According to PBEsol+D3(BJ)+U, a Bi-for-Se substitution in trigonal S₂SeZn₃ (space group P3m1) (substituted fraction x = 1/4) (remark: doubtful: the moment doesn't fit the electron count, so bands are partly filled on this k-mesh) has a cell spin magnetic moment of 0.553 Bohr magnetons and a largest local spin magnetic moment μ_spin of 0.169 Bohr magnetons.
At the PBEsol level, a P-for-O substitution in tetragonal Cl₂Fr₄O (space group I4/mmm) (substituted fraction x = 1/5) (remark: doubtful: the moment doesn't fit the electron count, so bands are partly filled on this k-mesh) shows a cell spin magnetic moment of 1.25 Bohr magnetons and a largest local spin magnetic moment μ_spin of 0.649 Bohr magnetons.
At the WC level, a neutral O vacancy defect in a sheet of Cl₂O₄Sr (calculated in a cell of 28 atoms) (remark: doubtful) shows a VBM depth below vacuum of 4.88 eV.
According to HSE06, the (110) face of monoclinic NbO₄Sc (space group C2/m) (thickness t = 11.1 Å) has a calculated smallest valence-to-conduction band gap at the same k-point of 5.191 eV. When bulk NbO4Sc (monoclinic wolframite-type, P2/c) is measured, the band gap is 4.8 eV (powder, UV-vis diffuse reflectance).
At the PET-OMAD-S (machine-learned potential) level, tetragonal AgC₂Na (space group P4/mmm) shows an elastic stiffness c44 of 2.33 GPa and a VRH Poisson's ratio of 0.292.
According to r2SCAN+rVV10, tetragonal AgCd₂GaSe₄ (space group I4̄2m) has a heat of formation of -0.62 eV per atom.
According to HISS, the (110) face of monoclinic O₇V₂Y₂ (space group C2/m) (thickness t = 5.3 Å) (remark: doubtful: the cells may be in different spin or electronic states, so their differences needn't come from the stated change) has a calculated band gap Eg of 3.28 eV.
According to PBEsol, the (110) face of chalcopyrite AgGaS₂ (thickness t = 12.0 Å) has a ⟨dNN⟩ of 2.307 Å, a distance between the top and bottom atomic planes of the slab of 11.03 Å and a minimum distance between any two atoms of 2.169 Å.
At the AM05 level, a Zn-for-Co substitution (6-fold site) in hexagonal Al₅Co₂ (space group P6₃/mmc) (substituted fraction x = 1/8) (remark: doubtful: it includes the strain energy of another functional's geometry) shows a substitution energy of 2.64 eV.
At the r²SCAN level, the (001) face of monoclinic CTe₂Y₄ (space group C2/m) (thickness t = 14.6 Å) shows a ⟨dNN⟩ of 2.631 Å, a distance between the top and bottom atomic planes of the slab of 12.16 Å and a minimum distance between any two atoms of 2.326 Å.
According to r²SCAN, a neutral Ta vacancy defect (17-fold site) in orthorhombic GeNTa₃ (space group Cmcm) (calculated in a cell of 30 atoms) has a density of states within about 0.4 eV of the Fermi energy of 0.437 states/eV per atom.
At the r²SCAN level, the (101̄0) face of trigonal BHf₄In₂N (space group P3̄m1) (thickness t = 5.8 Å) shows a work function Φ of 4.18 eV.
At the HSE06 level, monoclinic NiO₅Se₂ (space group C2/c) shows a cell parameter a of 7.911 Å, a unit-cell parameter b of 10.52 Å and a c lattice constant of 5.769 Å.
According to r²SCAN, Sr3Zn3SiGe2 (space group R32) has a density of states within about 0.4 eV of the Fermi energy of 0.303 states/eV per atom, an isotropic shear modulus μ (Hill approximation) of 38.76 GPa, a Hill Young's modulus EH of 93.33 GPa, a mixing enthalpy with respect to P6̄m2 SrZnSi and P6̄m2 SrZnGe of -0.301 meV per atom, a VRH Poisson's ratio of 0.204 and a polycrystalline longitudinal sound velocity of 4.671 km/s.
At the rev-vdW-DF2 level, trigonal Mo₂SSe₇Ti₂ (space group P3m1) shows a density of states within about 0.4 eV of the Fermi energy of 0.315 states/eV per atom.
According to r2SCAN+SOC, the (001) surface of TaAlB (space group Cmcm) (6.2 Å film) (remark: doubtful: it includes the strain energy of another functional's geometry) has a surface energy γ of 2.58 J m⁻².
According to r²SCAN, a neutral Zn vacancy defect (site 3 of 4) in orthorhombic Se₆TeZn₇ (space group Imm2) (calculated in a cell of 28 atoms) has a calculated largest energy gap near the Fermi level of 1.288 eV and a calculated occupied-unoccupied gap of 0.000 eV.
At the SCAN+rVV10 level, the (110) face of cubic AgPtScZn (space group F4̄3m) (thickness t = 11.3 Å) shows a density of states within about 0.2 eV of the Fermi energy of 0.422 states/eV per atom.
At the r²SCAN level, neutral Li at an interstitial site in orthorhombic Ga₅In₃P₈ (space group Amm2) (calculated in a cell of 32 atoms) shows a calculated largest energy gap near the Fermi level of 1.547 eV and a calculated occupied-unoccupied gap of 0.000 eV.
According to HISS+SOC, a (001)-oriented slab of AuIn (~13 Å thick, outermost In replaced by Sn) has a calculated band gap Eg of 0.00 eV.
At the r²SCAN level, a (100)-oriented slab of CrRh₃ (~8 Å thick, outermost Cr replaced by V) (remark: doubtful) shows a calculated band gap Eg of 0.00 eV.
According to SevenNet-l3i5 (machine-learned potential), the (100) face of tetragonal CaPt₃Si (space group I4mm) (thickness t = 6.0 Å) has a surface energy γ of 1.33 J m⁻².
According to HSE12s, the (001) face of monoclinic Mo₂Pt₅Rh₂ (space group C2/m) (thickness t = 15.6 Å) has a calculated band gap Eg of 0.00 eV.
At the PBEsol level, the (100) face of orthorhombic Cl₂H₂MnO (space group Pnma) (thickness t = 13.3 Å) shows a VBM depth below vacuum of 5.26 eV.
According to HSE06, the (100) surface of Hf2Ni2Sn (space group P42/mnm) (7.0 Å film) has a work function Φ of 3.82 eV.
According to MS1, orthorhombic BaPb₄STe₄ (space group Immm) (remark: doubtful: it includes the strain energy of another functional's geometry) has a mixing enthalpy with respect to Immm BaPb₄Te₅ and Immm BaPb₄S₅ of 8.548 meV per atom.
According to MS-B86bl, Ti2TaNbC2 (space group P3m1) (remark: doubtful: it includes the strain energy of another functional's geometry) has a heat of formation of -0.60 eV per atom.
According to PET-OMat-S (machine-learned potential), rhombohedral Mo₂Ru₅ (space group R3̄m) has a lowest zone-centre optic mode frequency (negative when imaginary) of 59.90 1/cm.
According to LDA, rhombohedral As₃Ga₄InN₂ (space group R3m) (remark: doubtful: it includes the strain energy of another functional's geometry) has a heat of formation of -0.14 eV per atom.
At the optPBE-vdW level, monoclinic AgAu₅Pd₆ (space group P2/m) shows a density of states within about 0.4 eV of the Fermi energy of 0.833 states/eV per atom.
According to PBEsol, tetragonal Ca₃Pd₂ (space group P4/mbm) (remark: without LO-TO splitting) has a highest-frequency Γ mode without LO–TO splitting of 218 1/cm.
According to r²SCAN, In2GaP2Sb (space group I-4m2) has an average volume per atom of 26.6 A^3/atom.